Within DFT-r2SCAN, Be4CdSe5 in P3m1 is found to have a volume of 19 Å3/atom.
Within DFT (LDA), AlTe in C2/m is found to have a volume of 30 Å3/atom.
Measurements on unstrained NaMgSb (P4/nmm) find a volume of 27.57 Å³/atom (diffraction). NaMgSb in #129 (+2% [110] uniaxial strain) was studied in DFT (LDA), where its volume equals 26 Å3/atom.
AuPbBi in P3m1 was studied in DFT-PBEsol, where its volume equals 28 Å3/atom.
Within DFT-PBEsol, In₃PAsSb in #6 ((001) plane strained biaxially by +2%) is found to have a volume of 30 Å3/atom.
Ca₂AlNbO₆ in #225 was studied in revTPSS, where its volume equals 12 Å3/atom.
SrCaMgIn₇ in #115 was studied in DFT-r2SCAN, where its volume equals 28 Å3/atom.
Within DFT-PBEsol, ordered HfGe₀.₇₅Sn₀.₂₅ in #35 (remark: doubtful: it relaxed to a cell whose proportions differ from the given one's by over 8%) is found to have a volume of 19 Å3/atom.
Y2Zr2S7 in C2/m was studied in DFT-r2SCAN, where its volume equals 29 Å3/atom.
Within PET-OMat-S (machine-learned potential), Sc₈Fe₂InGa₅ in #139 is found to have a volume of 18 Å3/atom.
As measured, unstrained MgGeO3 (C2/c) has a volume of 10.88 Å³/atom (293 K, diffraction). Within DFT-PBEsol, post-perovskite MgGeO₃ ((001) plane strained biaxially by -0.5%) is found to have a volume of 9 Å3/atom.
Ag₃TlGa₂Se₆ in #82 was studied in DFT-PBEsol, where its volume equals 26 Å3/atom.
Ga₅N₂PAs₂ in #44 was studied in DFT-PBEsol, where its volume equals 17 Å3/atom.
Ag₃AsO₃ in #161 was studied in DFT-PBEsol, where its volume equals 14 Å3/atom.
Ti2Ta5 in I4/mmm (-2.4% biaxial strain in the (100) plane) was studied in DFT-r2SCAN, where its volume equals 18 Å3/atom.
Y₂CoWO₆ in #148 was studied in DFT-PBEsol, where its volume equals 11 Å3/atom.
Within DFT-r2SCAN, CsCN in #160 is found to have a volume of 25 Å3/atom.
Y3GaO6 in Cmc21 (+1% biaxial strain in the (001) plane) was studied in DFT-r2SCAN, where its volume equals 13 Å3/atom.
Within DFT-r2SCAN, Y₃Ni₄Sn₄ in #71 is found to have a volume of 20 Å3/atom.
Within r²SCAN+D3(BJ), Ti3Se4Te2 in P-6m2 is found to have a volume of 24 Å3/atom.
In experiments on MgSb2O6 (P42/mnm), the volume is 10.97 Å³/atom (diffraction). MgSb₂O₆ in #162 was studied in DFT-PBEsol, where its volume equals 12 Å3/atom.
MnGa₄ in #229 ((110) plane strained biaxially by -1%) was studied in DFT-r2SCAN (remark: not the ground state), where its volume equals 17 Å3/atom.
Zr₂MnRh in #123 (P4/mmm-ordered, unlike-pair fraction 33%) was studied in MACE-MPA-0 (machine-learned potential), where its volume equals 17 Å3/atom.
Cs₂Zn₂SbP in #51 was studied in PET-OMAD-S (machine-learned potential), where its volume equals 31 Å3/atom.